DFT results

According to DFT-PBEsol, NaTaN₂ in R3̄m (-2.4% biaxial strain in the (11-20) plane) has a ν_VRH of 0.221, a polycrystalline longitudinal elastic wave velocity vl of 6.186 km/s, a S-wave velocity of the polycrystalline material of 3.703 km/s and a θD from the mean sound velocity of 543.7 K.

At the PET-OMAD-S (machine-learned potential) level, rock-salt CsBr in Fm-3m shows a ν_VRH of 0.302, a polycrystalline longitudinal elastic wave velocity vl of 2.259 km/s, a S-wave velocity of the polycrystalline material of 1.204 km/s and a θD from the mean sound velocity of 111.4 K. Experimentally, CsBr (CsCl type, Pm-3m) has a longitudinal speed of sound of 2.491 km/s (single crystal, 286 K, Hill average of single-crystal constants, ultrasonic pulse) and a transverse speed of sound of 1.408 km/s (single crystal, 298 K, Hill average of single-crystal constants, ultrasonic pulse). Experimentally, CsBr (Pm-3m) has a Debye temperature of 145 K (single crystal, calorimetric, specific heat at 1.7-20 K). Experimentally, CsBr (cubic, Pm-3m) has a Poisson's ratio of 0.26 (293 K, polycrystal average from single-crystal data).

At the PET-OMAD-S (machine-learned potential) level, HfNiGe in F-43m shows a ν_VRH of 0.286, a polycrystalline longitudinal elastic wave velocity vl of 4.797 km/s, a S-wave velocity of the polycrystalline material of 2.626 km/s and a θD from the mean sound velocity of 344.5 K.

At the DFT-PBEsol level, AlSb in F-43m (at 6 GPa) shows a ν_VRH of 0.341, a polycrystalline longitudinal elastic wave velocity vl of 5.021 km/s, a S-wave velocity of the polycrystalline material of 2.469 km/s and a θD from the mean sound velocity of 275.9 K. Measurements on AlSb (F-43m) at ambient pressure find a longitudinal speed of sound of 4.91 km/s, a transverse speed of sound of 2.84 km/s and a Debye temperature of 292 K (referred to 0 K). Measurements on AlSb (zincblende, F-43m) at ambient pressure find a Poisson's ratio of 0.33.

According to DFT-PBE, NbMo in Pm3̄m has a ν_VRH of 0.333, a polycrystalline longitudinal elastic wave velocity vl of 5.925 km/s, a S-wave velocity of the polycrystalline material of 2.964 km/s and a θD from the mean sound velocity of 385.1 K. In the lab, Nb0.5Mo0.5 (alloy, bcc, Im-3m) shows a Debye temperature of 380 K (calorimetric).

According to PET-OMAD-S (machine-learned potential), purple plague (AuAl₂) has a ν_VRH of 0.340, a polycrystalline longitudinal elastic wave velocity vl of 4.414 km/s, a S-wave velocity of the polycrystalline material of 2.171 km/s and a θD from the mean sound velocity of 276.7 K. Experiment gives AuAl2 (Fm-3m) a Debye temperature of 297 K (CaF2 type, calorimetric, from 1.4-4.2 K heat capacity, low-temperature calorimetry).

At the DFT-PBEsol level, rock-salt SrS in Fm-3m (+1.2% biaxial strain in the (001) plane) shows a ν_VRH of 0.222, a polycrystalline longitudinal elastic wave velocity vl of 5.038 km/s, a S-wave velocity of the polycrystalline material of 3.010 km/s and a θD from the mean sound velocity of 330.1 K.

At the DFT-PBEsol level, perovskite KMgH₃ (-0.75% uniaxial strain along [111]) shows a ν_VRH of 0.151, a polycrystalline longitudinal elastic wave velocity vl of 6.872 km/s, a S-wave velocity of the polycrystalline material of 4.405 km/s and a θD from the mean sound velocity of 621.8 K.

According to DFT-PBEsol, B20 PtGa has a ν_VRH of 0.359, a polycrystalline longitudinal elastic wave velocity vl of 4.311 km/s, a S-wave velocity of the polycrystalline material of 2.024 km/s and a θD from the mean sound velocity of 276.7 K.

At the DFT-r2SCAN level, TiTaAl₂ in Pmmm shows a ν_VRH of 0.265, a polycrystalline longitudinal elastic wave velocity vl of 5.893 km/s, a S-wave velocity of the polycrystalline material of 3.330 km/s and a θD from the mean sound velocity of 435.3 K.

At the DFT-PBEsol level, antifluorite Na₂Se in Fm3̄m shows a ν_VRH of 0.247, a polycrystalline longitudinal elastic wave velocity vl of 4.164 km/s, a S-wave velocity of the polycrystalline material of 2.415 km/s and a θD from the mean sound velocity of 269.4 K.

According to DFT-PBEsol, antifluorite Li₂S in Fm3̄m (+2.4% biaxial strain in the (111) plane) has a ν_VRH of 0.164, a polycrystalline longitudinal elastic wave velocity vl of 6.932 km/s, a S-wave velocity of the polycrystalline material of 4.397 km/s and a θD from the mean sound velocity of 575.6 K.